Computed values

Within B3LYP, MgNi3C in Pm-3m is found to have a formation energy of -0.14 eV per atom.

KI in Fm-3m was studied in r2SCAN+D4, where its formation energy equals -1.70 eV per atom. When KI (Fm-3m) is measured, the formation enthalpy is -330 kJ/mol, or -1.7 eV/atom (298 K, thermochemical table).

β-AgI was studied in B3LYP, where its formation energy equals -0.47 eV per atom. Experimentally, it has a formation enthalpy of -14.9 kcal/mol, or -0.323 eV/atom (hexagonal).

Within r2SCANh, Au2Lu in I4/mmm is found to have a formation energy of -0.92 eV per atom.

magnesite (MgCO3) in R-3c was studied in MACE-MPA-0 (a learned potential that was trained on PBE), at its own relaxed structure and not DFT's, where its formation energy equals -1.98 eV per atom. As measured, it has a formation enthalpy of -1095.8 kJ/mol (298 K).

Within r²SCAN, rock-salt BaO in Fm-3m is found to have a formation energy of -2.69 eV per atom. Experiment gives it a formation enthalpy of -558.2 kJ/mol (298 K).

In3Ce in Pm-3m was studied in PBE+D3, where its formation energy equals -0.42 eV per atom. In experiments on it, the formation enthalpy is -47.88 kcal/mol (AuCu3 type, 298 K, DTA).

AlH3 in R-3c was studied in PBE+D3, where its formation energy equals -0.03 eV per atom. In experiments on it, the formation enthalpy is -11.4 kJ/mol (powder, calorimetry).

Within PBE, antifluorite Mg2Ge is found to have a formation energy of -0.27 eV per atom. As measured, it has a formation enthalpy of -27.53 kcal/mol (298 K).

Lu5Si3 in P63/mcm was studied in B3LYP, where its formation energy equals -0.68 eV per atom.

Within HSE06+D3, CdI2-type CoI2 (remark: D3 may have made this false) is found to have a formation energy of -0.58 eV per atom. As measured, it has a formation enthalpy of -21 kcal/mol (CdI2 type, 298 K).

HgCl2 in Pnma was studied in r2SCAN+D3, where its formation energy equals -0.84 eV per atom. In experiments on it, the formation enthalpy is -230.1 kJ/mol (orthorhombic, 298 K).

Within LAK, B32 AlLi is found to have a formation energy of -0.19 eV per atom. Experiment gives it a formation enthalpy of -48.6 kJ/mol, or -0.252 eV/atom (experimental value quoted from Barin's thermochemical tables).

In5RhCe in P4/mmm was studied in r²SCAN, where its formation energy equals -0.57 eV per atom.

orthorhombic PbBr2 was studied in SCAN, where its formation energy equals -0.96 eV per atom. Experiment gives PbBr2 (Pnma) a formation enthalpy of -277.4 kJ/mol, or -0.9584 eV/atom (298 K).

Within r²SCAN, V2AlC MAX phase in P63/mmc is found to have a formation energy of -0.59 eV per atom. Experiment gives it a formation enthalpy of -188.3 kJ/mol, or -0.4879 eV/atom (298 K, from measured equilibrium temperature).

L12 FePd3 in Pm-3m was studied in vdW-DF-cx, where its formation energy equals -0.09 eV per atom. In experiments on FePd3 (Pm-3m), the formation enthalpy is -0.1658 eV/atom (high-temperature direct synthesis calorimetry).

Ta3N5 in Cmcm was studied in PBE, where its formation energy equals -1.04 eV per atom. When it is measured, the formation enthalpy is -849.8 kJ/mol (powder, high-temperature oxide melt drop solution calorimetry).

K3Nb2AsSe11 in Cc was studied in vdW-DF-cx, where its formation energy equals -0.73 eV per atom.

Fe2BP3O12 in P63/m was studied in r2SCAN+rVV10, where its formation energy equals -2.27 eV per atom.

Within B3LYP, fergusonite NbLaO4 in C2/c is found to have a formation energy of -3.48 eV per atom.

H4B2O4 in P21/c was studied in RPBE (remark: it relaxed far from the starting structure), where its formation energy equals -1.29 eV per atom. Measurements on H4B2O4 (phase not stated) find a formation enthalpy of -1410 kJ/mol, or -1.461 eV/atom (single crystal, 298.15 K, solution reaction calorimetry).

Within vdW-DF3-opt2, Sr2PbO4-type SnCd2O4 is found to have a formation energy of -1.49 eV per atom.

MgCu2-type Al2Ce was studied in RPBE, where its formation energy equals -0.47 eV per atom. In experiments on it, the formation enthalpy is -175.73 kJ/mol (298 K).

Within PBE+D3, A-type Pr2O3 in P-3m1 is found to have a formation energy of -3.32 eV per atom. Measurements on Pr2O3 (P-3m1) find a formation enthalpy of -1820 kJ/mol, or -3.78 eV/atom (A-type (hexagonal), 298.15 K).

corundum-type Ta2Mg4O9 was studied in r²SCAN, where its formation energy equals -3.11 eV per atom.

inverse spinel Fe2CuO4 in Imma was studied in revPBE+D3 (remark: D3 may have made this false), where its formation energy equals -0.99 eV per atom. When Fe2CuO4 (phase not stated) is measured, the formation enthalpy is -966.5 kJ/mol (298 K).

Within r2SCAN, corrected for spin-orbit coupling, SnVRh2 in I4/mmm is found to have a formation energy of -0.48 eV per atom.

MnKCs2F6 in Fm-3m was studied in r2SCAN+D4, where its formation energy equals -3.06 eV per atom.

Within rVV10, Heusler SnVNi2 is found to have a formation energy of -0.07 eV per atom.

sulvanite-type NbCu3S4 was studied in OFR2, where its formation energy equals -0.65 eV per atom.

Within PBE, 1T-TiS2 is found to have a formation energy of -1.30 eV per atom. Experiment gives it a formation enthalpy of -407 kJ/mol (powder, thermochemical tables of Kubaschewski et al.).